thorium ruthenium carbide (ThRuC₂) (space group Amm2, orthorhombic) was studied in r2SCANh, where its calculated E_gap equals 0.00 eV.

Within HSE06 hybrid DFT, Al₂F₃H₃ (space group P1, triclinic) is found to have a calculated E_gap of 6.07 eV.

Within r2SCAN meta-GGA, erbium rhodium germanide (ErRhGe) (space group Pnma, orthorhombic) (remark: 4f levels left out) is found to have a calculated E_gap of 0.00 eV.

ClO₃PbV (space group P2₁/c, monoclinic) was studied in HSE06 hybrid DFT, where its calculated E_gap equals 2.80 eV. In the lab, ClO3PbV (Pnma) shows a band gap of 2.25 eV (powder, diffuse reflectance).